Simulation summary

WC run on VCu₂ (space group #63), on the lattice of VAu2 finished: electronic DOS in a window of about ±0.4 eV centered on the Fermi energy = 0.921 states/eV per atom, largest atomic spin magnetic moment = 2.394 μ_B
PBEsol run on HfNi₂B₂ (space group #139) finished: calculated electronic band gap = 0.00 eV
PET-OMat-S (machine-learned potential) run on ScHfZnIn (space group #99) (remark: without LO-TO splitting) finished: ω_max(Γ) = 193 1/cm
HSE06 run on SrMg₂Sn₂ (space group #139), -1.2% uniaxial strain along [110] (remark: without LO-TO splitting) finished: ω_max(Γ) = 252 1/cm
PBEsol run on ordered Ge₀.₅Si₀.₅NbSb (space group #115) finished: room-temperature resistivity = 22.6 μΩ·cm
GFN1-xTB (tight binding) run on rock-salt InN (space group Fm-3m), +1.5% uniaxial strain along [110] (remark: without LO-TO splitting) finished: ω_max(Γ) = 261 1/cm [lab value: InN (F-43m): highest zone-centre phonon = 457 cm⁻¹ (film, Raman scattering)]
PET-OMat-S (machine-learned potential) run on B₇N₆As (space group #160) (remark: doubtful: the cell is unstable against strain in DFT) finished: elastic stiffness coefficient c44 = 9.47 GPa, νH = 0.257
LDA run on Mg2Y (space group Fd-3m) finished: V/N = 24.3 Å3/atom [lab value: Mg2Y (P63/mmc): volume = 25.47 Å³/atom (diffraction)]
PBEsol run on ordered Mg₀.₂Cd₀.₄Zn₀.₄O (space group #44) finished: minimum optical phonon frequency ω_min at the Γ point (imaginary modes negative) = 50.26 1/cm, lattice thermal conductivity at 300 K, averaged over x, y and z = 12.60 W m⁻¹ K⁻¹, average lattice thermal conductivity of the isotopically pure crystal at 300 K = 13.25 W m⁻¹ K⁻¹
AM05 run on C₇Si (space group #160) finished: calculated minimum direct band gap = 3.127 eV
SCAN0 run on Cs₂SnCl₄I₂ (space group #139) finished: V/N = 35.7 Å3/atom
BEEF-vdW run on ordered In₀.₆Al₀.₄As₀.₂Sb₀.₈ (space group #160), -1.5% biaxial strain in the (0001) plane finished: calculated electronic band gap = 0.00 eV
BLYP run on LaCoCu2 (space group R3m) finished: V/N = 19.5 Å3/atom
HSE06 run on ordered Cd₀.₂₅Hg₀.₅Zn₀.₂₅Te (space group #115), -2% biaxial strain in the (110) plane finished: cell parameter a = 4.574 Å, cell parameter along the c axis = 12.68 Å, ρ = 6.825 g/cm³, avg. NN distance rNN = 2.766 Å, shortest Zn nearest-neighbour distance = 2.684 Å, largest Zn–ligand distance in the first coordination shell = 2.684 Å
evGW0@r2SCAN run on MgCd₂WO₆ (space group #146), +4.5% shear strain between [0001] and [11-20] finished: calculated minimum direct band gap = 4.048 eV
SevenNet-0 (machine-learned potential) run on Ga₅Al₂As₄Sb₃ (space group #160) finished: minimum optical phonon frequency ω_min at the Γ point (imaginary modes negative) = 22.56 1/cm
r2SCAN run on Na4GaBr5 (space group I4/m) finished: calculated minimum direct band gap = 3.324 eV
r2SCAN-L run on TaTiN (space group #157) finished: calculated electronic band gap = 0.00 eV
HSEsol run on NiPd₃Zn₄As₄ (space group #215) finished: V/N = 16.3 Å3/atom
PET-OMat-S (machine-learned potential) run on BaB2GeO6 (space group R-3) finished: V/N = 12.2 Å3/atom
PBEsol run on Al₃BN₄ (space group #160) finished: V/N = 9.4 Å3/atom
MS-PBEl run on Ca₅NbO₆ (space group #12) (remark: doubtful: a missing or small moment may come from starting with too little spin, or none) finished: calculated electronic band gap = 0.00 eV
r2SCAN+D3(BJ) run on SiC (silicon carbide) (space group #65), +0.8% biaxial strain in the (001) plane (remark: without LO-TO splitting) finished: ω_max(Γ) = 1431 1/cm [lab value: unstrained SiC (3-layer polytype, F-43m): highest zone-centre phonon = 795 cm⁻¹ (Raman)]
r2SCAN+rVV10 run on TiRh₂Ni (space group #123) finished: electronic DOS in a window of about ±0.2 eV centered on the Fermi energy = 0.840 states/eV per atom, average electron speed at the Fermi level = 3.574 10⁵ m/s